Computed values

Ti4TaC4 in C2/m | DFT-r2SCAN | volumetric mass density 6.74 g/cm³ | energy relative to competing phases 0 meV atom⁻¹ | cohesive energy of the solid 7.30 eV per atom | DOS at the Fermi level 0.31 per eV per atom
V$_2$GeN in #194 | DFT-r2SCAN | modulus of rigidity 84 GPa | Young's modulus (Y) 215 GPa
Cd$_3$BeS$_4$ in #121 | r²SCAN+rVV10 with the gap of HSE06, with independent particles | extinction coefficient k of the film at 633 nm 0.00 | optical constant n of the film at a wavelength of 633 nm 2.40
CdGe$_2$O$_5$ in #2 | r²SCAN+rVV10 | magnetic moment 0.00 μB/atom
dicopper oxide (Cu$_2$O) in #224 | perturbation theory (r²SCAN) | high-frequency dielectric constant used as input to AMSET 8.3
V$_3$AlC$_2$ in #194 | phonons alone in r²SCAN, at 300 K | r2SCAN electron mean free path at 300 K, including any spin-orbit correction 6.9 nm | resistivity due to phonon scattering at 300 K, calculated with the r2SCAN functional and any correction for spin-orbit interaction 23.46 μΩ cm
L21 Pd$_2$MnAl | DFT-r2SCAN | volumetric mass density 8.41 g/cm³ | energy relative to competing phases 17 meV atom⁻¹ | cohesive energy of the solid 4.47 eV per atom | DOS at the Fermi level 0.41 per eV per atom
BaMnBiF in #129, gap: HSE06, wavelength: 193, thickness: 500 | r²SCAN with independent particles and HSE06's gap, at long wavelengths | static refractive index in the independent-particle approximation 2.85 | static birefringence Δn (IPA) 0.264
dibarium nitride (Ba$_2$N) in #166 | optB86b-vdW | average volume per atom 33.7 A^3/atom; vs lab value: volume = 35.03 Å³/atom (293 K, diffraction)
Ti3InO in Cmcm | DFT-r2SCAN | average volume per atom 14.9 A^3/atom
Cd$_5$TeS$_4$ in #119 | the Bethe-Salpeter equation for an X-ray absorption spectrum (on r²SCAN's bands) (remark: at one of S's 2 sites) | Bethe–Salpeter S 1s photoabsorption cross section at the lowest-energy peak 0.30 Mb
TlMgSbO4·6H2O in Pmn21 | r²SCAN+rVV10 | average volume per atom 10.1 A^3/atom
lanthanum orthoborate (LaBO$_3$) in #62, temperature: 150 | DFT-HSE06 | maximum directional lattice thermal conductivity κ$_{lat}$ at T = 150 K (BTE with HSE06 force constants) 6.86 W/m-K | average isotopically pure lattice thermal conductivity at 150 K (BTE, HSE06) 6.75 W/m-K | relative contribution of four-phonon processes to the scattering of heat-carrying modes at 150 K, from the Boltzmann transport equation with HSE06 4.3 % | κ-weighted median phonon MFP (HSE06, BTE, 150 K) 41.4 nm | lattice thermal conductivity along the a axis at 150 K from the Boltzmann transport equation with HSE06 6.86 W/m-K | κ$_{lat}$ along the b axis at 150 K from the phonon Boltzmann equation in HSE06 6.30 W/m-K
Ho$_2$W$_2$C$_3$ in #12, (20-1) face | DFT-r2SCAN | E$_{vac}$ − E$_F$ 2.60 eV
Sc$_5$Ag$_3$ in #123 | DFT-r2SCAN | volumetric mass density 5.37 g/cm³ | energy relative to competing phases 25 meV atom⁻¹ | cohesive energy of the solid 3.78 eV per atom | DOS at the Fermi level 0.68 per eV per atom
SrTh$_3$Bi$_4$ in #65 | r²SCAN+rVV10 | volumetric mass density 9.69 g/cm³ | energy relative to competing phases 6 meV atom⁻¹ | cohesive energy of the solid 4.78 eV per atom | DOS at the Fermi level 0.47 per eV per atom